When Ba2HfPbO6 [P4/mmm] is calculated with DFT-PBE, the formation energy from the elements is -2.52 eV per atom.
We ran MACE-MPA-0 (machine-learned potential) on cubic ZnS (+1.5% strain applied along the [111] axis) and found that its elastic strain energy is 1.620 meV per atom and its σ_uniaxial (tensile > 0) is 1.715 GPa.
In the lab, CdV2O6 (C2/m) at ambient pressure shows a volume of 12.01 Å³/atom (diffraction). We ran MACE-MPA-0 (machine-learned potential) on CdV2O6 [Fm-3m] (at 15 GPa) and found that its average volume per atom is 11.0 A^3/atom.
We ran DFT-PBEsol on ScTaPb2 [Amm2] and found that its crystallographic density Dx is 11.96 g/cm3, its mean distance to the closest neighbouring atom is 2.942 Å, its unit cell dimension a is 8.686 Å, its b-axis lattice constant is 3.964 Å, its unit-cell edge length c is 5.164 Å and its average nearest-neighbor distance at the 9-coordinate Pb site is 3.101 Å.
We ran DFT-PBE on BaMg2Bi2 [P-3m1] (-1.5% biaxial strain parallel to (0001)) and found that its εzz (z normal to the (0001) plane) is 0.955 %.
We ran DFT (LDA) on Nb4AlC3 [P63/mmc] and found that its DOS within ~0.4 eV of EF is 0.313 states/eV per atom.
We ran MACE-MPA-0 (machine-learned potential) on Ta3Se2 [Aem2] and found that its bulk elastic modulus is 27 GPa.
We ran PBE+D3(BJ) on HfReS2Se2 [P3m1] and found that its average volume per atom is 20.6 A^3/atom.